Simulation summary

Crystal; Space group; System; Method; Remark; Result; experimental value
HfTiBr6; P-31m; under biaxial strain of +4.5% in the (11-20) plane; rev-vdW-DF2; doubtful; average volume per atom 31.2 Å^3/atom; -
MnPt4Cd3; Pmmm; -; r²SCAN; -; ΔE_f -0.47 eV/atom; -
Lu2OS2; P21/c; -; PBE0; -; theoretical VBM–CBM gap 4.55 eV; -
BaMnCO3F2; P63/m; spins alternating (0001) planes; LDA+U; doubtful: it includes the strain energy of another functional's geometry; energy referenced to the solution from a ferromagnetic initial guess -0.18 meV per Mn atom; -
CuHg2TlSe4; Cm; -; vdW-DF3-opt2; -; theoretical VBM–CBM gap 0.00 eV; -
BAl6P2As5; Imm2; under biaxial strain of +0.5% in the (001) plane; GGA-PBEsol; -; average volume per atom 20.9 Å^3/atom; -
CaPbSn2Te4; Imma; Imma site ordering, fraction of unlike pairs = 62%; HSE03; -; theoretical VBM–CBM gap 0.44 eV; -
HfZrV2N4; P3m1; -; rev-vdW-DF2; -; average volume per atom 12.7 Å^3/atom; -
Ag2GeS3; Cmc2_1; under biaxial strain of +1.6% in the (100) plane; HSE; -; theoretical VBM–CBM gap 1.62 eV; unstrained Ag2GeS3 (Cmc21): band gap = 1.98 eV (optical absorption edge)
Mn2Fe4CoNi5; Pmm2; uniaxial [010] strain of +0.5%; HSE; -; "density of states within about 0.4 eV of the Fermi energy 0.381 states/eV per atom; spin polarisation of the electronic states near the Fermi level -43.98 %; largest local spin magnetic moment μ_spin 3.753 μB"; -
chlorine; Cmce; at 1.5 gigapascals; vdW-DF-cx; doubtful; directional harmonic mean hole mass ⟨1/m_h*⟩⁻¹ 2.942 m_0; -
Ti4PbSiN2; P-6m2; -; GGA-PBEsol; -; lowest zone-center optical phonon frequency (negative if imaginary) 61.72 cm^-1; -
calcium molybdate; P4/nbm; -; GGA-PBEsol; -; average volume per atom 12.6 Å^3/atom; CaMoO4 (I41/a): volume = 12.98 Å³/atom (diffraction)
Mn5Fe; Cmmm; -; LDA; doubtful: it includes the strain energy of another functional's geometry; ΔE_f 1.03 eV/atom; -
NaBi2NbSe6; C2/m; -; SevenNet-l3i5 (machine-learned potential); without LO-TO splitting; highest-frequency Γ mode without LO–TO splitting 310 cm^-1; -
Pt7Al; Fm-3m; +1% uniaxial strain along [111]; EAM (force field); -; average volume per atom 15.1 Å^3/atom; -